Formula; Symmetry; Case; Method; Result; experiment
monoclinic Zn₂InPN₄; No. 7; (210) surface plane; DFT-r2SCAN; surface energy 1.68 J/m2; -
triclinic Sc₁₆W₁₆PN₄₇; No. 1; -; r²SCANh; volume 11.7 Å³/atom; -
triclinic iron oxide Fe₁₅O₁₆; No. 1; -; r²SCAN+U; "largest atomic moment 3.94 μB; magnetisation 0.14 T; lead of parallel spins over the best other order -58 meV per magnetic atom"; -
YRh6As4; P-6m2; (20-21) surface; DFT-r2SCAN; "adsorption energy of O by r2SCAN -0.62 eV; adsorption energy of C by r2SCAN 2.04 eV; adsorption energy of C less that of O by r2SCAN 2.653 eV"; -
Sn2Sb2Te5; P-3m1; -; DFT-r2SCAN; net moment 0.00 μB/atom; -
cubic zinc telluride; -; -; DFT-r2SCAN; "density 5.60 g/cm³; energy above competing phases -403 meV/atom; cohesive energy 2.43 eV/atom"; density 5.636 g/cm³ (zincblende), cohesive energy 2.28 eV per atom (printed per chemical bond, four bonds per atom pair)
Zr6Cu7Zn16; Fm-3m; (311) surface; DFT-PBEsol; surface energy 1.84 J/m2; -
tetragonal Sc-Ni-Ir compound Sc₃Ni₂Ir; No. 123; (001) surface plane, non-spin-polarized; r²SCAN+rVV10; surface energy 2.19 J/m2; -
rhombohedral calcium titanate; No. 148; (11-23) surface plane; DFT-r2SCAN; surface energy 0.98 J/m2; -
hexagonal zirconium germanide Zr₅Ge₃; No. 193; (11-22) surface plane; DFT-r2SCAN; surface energy 1.81 J/m2; -
tetragonal Ag₂ZnGeS₄; No. 121; elements: Ge and Zn; DFT-r2SCAN; energy of the cheapest swap of Ge and Zn 1.30 eV; -
Mg14GaAl; P-6m2; -; DFT-r2SCAN; bulk modulus 43 GPa; -
orthorhombic perovskite zinc metagermanate; -; substitutional iron on the germanium site (Fe_Ge); the study of a defect (r²SCAN, against HSE06's band edges); defect's formation energy in mid-gap, under the growth that favours it 0.87 eV; -
orthorhombic Th₅GeS₄; No. 71; -; DFT-r2SCAN; "shear modulus 43 GPa; Young's modulus 115 GPa"; -
monoclinic scandium nitride Sc₆N₅; No. 12; interstitial carbon atom (Cᵢ); DFT-r2SCAN; "binding energy of one added C atom 1.30 eV; volume that one added C atom takes up 1.9 Å³; change of the cell's net moment with one C atom added 0.00 μB"; -
tetragonal Rh-Pt compound RhPt₄; No. 87; -; DFT-r2SCAN; volume 15.1 Å³/atom; -
hexagonal nickel silicide Ni₅Si₃; No. 193; interstitial helium atom (Heᵢ); DFT-r2SCAN; "binding energy of one added He atom -2.70 eV; volume that one added He atom takes up 9.2 Å³; change of the cell's net moment with one He atom added 0.00 μB"; -
CeMg2Si2-type BaPd₂As₂; -; (001) surface plane; DFT-r2SCAN; "adsorption energy of C by r2SCAN 3.63 eV; adsorption energy of CH3 by r2SCAN 1.23 eV; adsorption energy of C less that of CH3 by r2SCAN 2.40 eV"; -
monoclinic Mg-Hf-Au compound MgHfAu₄; No. 12; (001) surface plane; DFT-r2SCAN; surface energy 1.30 J/m2; -
hexagonal Tm-Pt-In compound TmPtIn; No. 189; -; DFT-r2SCAN; energy of formation -1.14 eV/atom; -
TaW3B4; Pmm2; (111) surface; DFT-r2SCAN; surface energy 2.57 J/m2; -
HfGeO4; I41/a; -; DFT-r2SCAN; calculated band gap 4.92 eV; -
tetragonal silver zinc indium telluride AgZn₂InTe₄; No. 121; -; r²SCAN+rVV10; "shear modulus 18 GPa; Young's modulus 49 GPa"; -
monoclinic indium selenide In₆Se₇; No. 11; -; DFT-HSE06; "calculated least direct gap 0.42 eV; calculated band gap with spin-orbit coupling 0.42 eV"; smallest direct gap 0.77 eV (300 K, microthermoreflectance), band gap 0.34 eV (monoclinic, In6Te7 type, indirect)